Simulation summary

[r²SCAN+rVV10] Tl3Nd2YTe6 (space group C2/m): E_form = -1.25 eV per atom
[r²SCAN+rVV10 shifted to the HSE06 gap] Cl6CsHgNb (space group P312): long-wavelength refractive index = 2.24, optical dielectric constant = 5.00, static electronic birefringence = 0.495, birefringence (λ = 589 nm) = 1.841, direct optical absorption onset E_onset at 1 μm⁻¹ = 1.64 eV, theoretical onset–gap separation (E_onset − E_gap) = 0.04 eV
[r2SCAN] ErPaN2Se (space group I4mm): E_form = -2.06 eV per atom
[r²SCAN shifted to the HSE06 gap] CoNa5O2Te (space group P4/mmm): long-wavelength refractive index = 1.90, optical dielectric constant = 3.63, real part of the complex refractive index at 589 nm = 2.02, static electronic birefringence = 0.065, birefringence (λ = 589 nm) = 0.137, direct optical absorption onset E_onset at 1 μm⁻¹ = 2.59 eV
[r2SCAN] AuNi2Zr2 (space group P4/mbm): mean atomic volume = 16.2 A^3/atom
[r2SCAN] AuTa5 (space group Cmmm): E_form = -0.03 eV per atom
[r²SCAN+U] CoF5Y (space group C2/c): B/G ratio = 2.74, longitudinal acoustic velocity = 6.02 km s⁻¹, sound velocity vT (shear mode) = 2.98 km s⁻¹, mean sound velocity vm = 3.35 km s⁻¹, Debye temp. = 408 K, minimal lattice thermal conductivity (k_min) = 1.1 W/(m·K)
[r2SCAN] Hf2Pd9V (space group P4/mmm): total DOS at the Fermi energy calculated with SOC = 0.26 per eV per atom
[r²SCAN+rVV10] Br8Hg2Ru (space group P-1): mean atomic volume = 29.9 A^3/atom
[r2SCAN] GaRhZn2 (space group P21/m): stiffness coefficient c46 = -1.4 GPa
[r²SCAN+rVV10] C4H4MnN8O2 (space group P21/c): mean atomic volume = 10.4 A^3/atom [measured: volume = 10.94 Å³/atom (293 K, diffraction)]
[r²SCAN shifted to the HSE06 gap] Ba3ClH5 (space group Cmcm): long-wavelength refractive index = 1.89, optical dielectric constant = 3.57, real part of the complex refractive index at 589 nm = 1.95, static electronic birefringence = 0.006, birefringence (λ = 589 nm) = 0.004, constringence = 18
[r2SCAN] Al2ScZn (space group P4/mmm): 3d orbital population per Sc atom (occupied states) = 2.3, occupied Sc 3d band center relative to the Fermi level = -1.80 eV, 3d orbital population per Zn atom (occupied states) = 9.9, occupied Zn 3d band center relative to the Fermi level = -7.45 eV, 3p orbital population per Al atom (occupied states) = 2.5, occupied Al 3p band center relative to the Fermi level = -3.20 eV
[r²SCAN+U] Al3Cr2O12Y3 (space group Ia-3d): magnetization = 0.31 T
[r2SCAN] Ag2Ga10Sn (space group Fmmm): mean atomic volume = 19.2 A^3/atom
[HSE06] As2Ba3P4Sr3 (space group P-62m): theoretical minimum direct band gap = 1.38 eV, theoretical fundamental gap including spin–orbit effects = 1.10 eV